DFT results

When B4PAsSb2 (space group Pmm2, #25) is calculated with DFT-r2SCAN, the minimum optical phonon frequency ω_min at the Γ point (imaginary modes negative) is 113.5 cm⁻¹, the average κL at 300 K is 147.8 W/m-K and the isotropic average of the lattice thermal conductivity tensor at 300 K in the absence of isotopic disorder is 181.4 W/m-K.

When NaLiBe2As2 (space group P-3m1) is calculated with DFT-r2SCAN, the calculated VBM–CBM gap is 1.72 eV.

When BaCdB2O5 (space group C2, #5) is calculated with DFT-PBEsol, the heat of formation is -2.35 eV per atom.

We ran DFT-HSE06 on Mo2CSi (space group Pmm2) and found that its aggregate shear-wave velocity VS is 3.749 km s⁻¹ and its ΘD (elastic) is 537.2 K.

When hafnium lead carbide MAX phase (+1.5% (0001) biaxial strain) is calculated with N12, the calculated VBM–CBM gap is 0.00 eV.

When Nb2MnRu (space group Fm-3m, #225) is calculated with DFT-PBEsol, the ν (Hill average) is 0.374, the longitudinal acoustic velocity (polycrystalline average) is 5.932 km s⁻¹, the aggregate shear-wave velocity VS is 2.663 km s⁻¹ and the ΘD (elastic) is 365.0 K.

We ran DFT-PBEsol on TaSbO5 (space group P4/n, #85) and found that its cell volume per atom is 13.4 Å³/atom.

When BaYSe2F (space group P4/mmm, #123) (-2% (001) biaxial strain) is calculated with DFT-r2SCAN, the energy relative to the unstrained structure is 10.87 meV atom⁻¹ and the half-trace of the in-plane stress tensor (compression negative) is -3.349 GPa.

We ran DFT-r2SCAN on Rb2NaIrF6 (space group Fm-3m, #225) and found that its density ρ is 5.400 g cm⁻³, its nearest-neighbor distance averaged over all atoms is 2.242 angstrom, its cell parameter a is 8.505 angstrom and its avg. NN distance at the Na site (6 neighbors) is 2.227 angstrom.

We ran rVV10 on VBrCl (space group P3m1, #156) (remark: not the ground state) and found that its polycrystalline shear modulus in the Voigt-Reuss-Hill approximation is 14.83 GPa, its VRH-averaged elastic modulus E is 37.88 GPa, its second-order elastic constant C11 is 76.17 GPa, its second-order elastic constant C12 is 21.89 GPa, its second-order elastic constant C13 is 14.20 GPa and its second-order elastic constant C33 is 30.36 GPa.

When NbAgCo3Ni (space group R3m) is calculated with DFT (LDA), the magnetization M is 0.21 Bohr magnetons per atom.

When Hf3Se4Te2 (space group P-3m1) is calculated with r2SCAN+D3(BJ) (remark: without LO-TO splitting), the highest optical phonon frequency at Γ is 222 cm⁻¹.

Experimentally, Zn2SiO4 (willemite, R-3) has a density of 4 g/cm³ (specific gravity). We ran DFT-r2SCAN on zinc silicate (space group I-42m, #121) and found that its cell parameter a is 4.736 angstrom, its unit-cell edge length c is 7.700 angstrom, its density ρ is 4.286 g cm⁻³, its nearest-neighbor distance averaged over all atoms is 1.730 angstrom, its smallest first-neighbour distance of zinc is 1.974 angstrom and its maximum first-shell Zn–neighbour separation r_max is 1.974 angstrom.

When MgRuPdIn (space group F-43m, #216) (-0.8% (111) biaxial strain) is calculated with DFT-PBEsol, the minimum optical phonon frequency ω_min at the Γ point (imaginary modes negative) is 157.2 cm⁻¹.

When ScCoZn (space group Imma, #74) is calculated with DFT-HSE06, the ΘD (elastic) is 378.8 K.

When MoTa2NbC4 (space group P4/mmm, #123) is calculated with DFT-r2SCAN, the heat of formation is -0.52 eV per atom.

When Mn2Al (space group I4/mcm, #140) is calculated with PBEsol+DMFT (remark: not the ground state), the largest persistent d-electron local moment in the paramagnet is 0.739 Bohr magnetons, the largest instantaneous d-electron local moment is 2.148 Bohr magnetons and the m*/m_band is 1.862.

Measurements on unstrained VSi2 (P6422) find a volume of 12.82 Å³/atom (diffraction). We ran DFT-r2SCAN on hexagonal vanadium disilicide (under uniaxial strain of -2.4% in the [11-20] direction) and found that its cell volume per atom is 12.3 Å³/atom.

We ran DFT-PBEsol on MgGeP2O8 (space group C2/m) and found that its K0 is 93 GPa.

When double perovskite Cs2AgTlCl6 is calculated with DFT-PBEsol, the maximum zone-centre vibrational frequency of the computational cell is 227.5 cm⁻¹.

When Cs2SrZnI2Br4 (space group I4/mmm, #139) is calculated with DFT-r2SCAN, the electron band mass is 0.34 m0.

When ZrSn2Te6 (space group R-3) is calculated with HSE06+D3(BJ), the D(E) averaged from about 0.2 eV below to about 0.2 eV above EF is 0.480 states/eV per atom, the polycrystalline shear modulus in the Voigt-Reuss-Hill approximation is 6.51 GPa, the VRH-averaged elastic modulus E is 18.59 GPa, the second-order elastic constant C11 is 70.87 GPa, the second-order elastic constant C12 is 34.23 GPa and the second-order elastic constant C13 is 32.29 GPa.

We ran mBEEF on LaAlTa2O8 (space group Cmmm) (remark: doubtful: it includes the strain energy of another functional's geometry) and found that its heat of formation is -3.16 eV per atom.

When Ti6HfNb2In3 (space group Cmmm, #65) is calculated with optB88-vdW (remark: doubtful: it includes the strain energy of another functional's geometry), the heat of formation is -0.12 eV per atom.

When MoZr2C3 (space group P3m1, #156) is calculated with DFT-HSE06, the calculated VBM–CBM gap is 0.00 eV.

When Ag2SnSeSTe (space group Cc, #9) is calculated with SevenNet-0+D3(BJ) (machine-learned potential), the aggregate shear-wave velocity VS is 0.930 km s⁻¹ and the ΘD (elastic) is 103.9 K.

Experiment gives BaSrCaF6 (alloy, Fm-3m) a refractive index of 1.4527 (at 633 nm, prism refractometer). We ran HSE06+BSE on BaSrCaF6 (space group Imm2, #44) and found that its lowest direct exciton binding energy is 1.288 eV, its lowest optically allowed excitonic transition energy is 7.595 eV and its index of refraction at 589 nm (excitons included) is 1.574.

We ran PET-OMat-S (machine-learned potential) on Ag2HgSnTe4 (space group I-42m, #121) and found that its K0 is 36 GPa.

When HgZn4STe4 (space group R3m, #160) is calculated with PBEsol+D3(BJ), the heat of formation is -0.22 eV per atom.

We ran DFT-PBEsol on Pb6S3SeTe2 (space group C2/m, #12) (remark: doubtful) and found that its hole effective mass mh* harmonically averaged over directions is 0.106 m0.

Experiment gives CsPbF3 (Pm-3m) a refractive index of 1.599 (powder, at 589 nm, grain immersion). We ran DFT-PBEsol on cubic CsPbF3 (space group Pm-3m) and found that its average ε∞ is 3.081, its polarization-averaged long-wavelength refractive index is 1.755 and its birefringence Δn (ne − no) is 0.000.

We ran SevenNet-l3i5 (machine-learned potential) on ZrGeSb (space group P4/nmm, #129) (under uniaxial strain of +2% in the [001] direction) and found that its cell volume per atom is 21.6 Å³/atom.